DFT results

zinc-blende gallium antimonide
functional: PET-OMAD-S (machine-learned potential)
remark: without LO-TO splitting
highest phonon wavenumber at q = 0 (without LO–TO splitting): 214 cm^-1
expt.: highest zone-centre phonon 226 cm⁻¹ (by Raman scattering, on a bulk sample)

trigonal selenium, +1.6% biaxial strain in the (10-10) plane, other dimensions held
functional: PBE+D3(BJ)
remark: without LO-TO splitting
highest phonon wavenumber at q = 0 (without LO–TO splitting): 200 cm^-1
expt.: unstrained Se (chain-structured selenium, P3121): highest zone-centre phonon 236 cm⁻¹ (powder, Raman spectroscopy)

ReMoO6 (space group P4mm, #99)
functional: PBE
remark: without LO-TO splitting
highest phonon wavenumber at q = 0 (without LO–TO splitting): 910 cm^-1

2H-tungsten diselenide, +3% biaxial strain in the (0001) plane, other dimensions held
functional: GFN1-xTB (tight binding)
remark: without LO-TO splitting
highest phonon wavenumber at q = 0 (without LO–TO splitting): 298 cm^-1
expt.: unstrained WSe2 (P63/mmc): highest zone-centre phonon 310 cm⁻¹ (resonant Raman scattering)

ZrAlB4 (space group Pmmm, #47), +2% biaxial strain in the (001) plane
functional: PET-MAD-S 1.6 (machine-learned potential)
remark: without LO-TO splitting
highest phonon wavenumber at q = 0 (without LO–TO splitting): 890 cm^-1

BaCaTi2O6 (space group Amm2), +2% biaxial strain in the (001) plane
functional: PBE
remark: without LO-TO splitting
highest phonon wavenumber at q = 0 (without LO–TO splitting): 673 cm^-1

GeSi3 (space group P-4m2, #115), +3.6% biaxial strain in the (100) plane, other dimensions held
functional: GFN1-xTB (tight binding)
remark: without LO-TO splitting
highest phonon wavenumber at q = 0 (without LO–TO splitting): 385 cm^-1
expt.: Si0.75Ge0.25 (diamond-type random alloy, Fd-3m): highest zone-centre phonon 502 cm⁻¹ (film, 300 K, Raman scattering)

LaHfNO2 (space group Pmma, #51)
functional: SevenNet-0 (machine-learned potential)
remark: without LO-TO splitting
highest phonon wavenumber at q = 0 (without LO–TO splitting): 822 cm^-1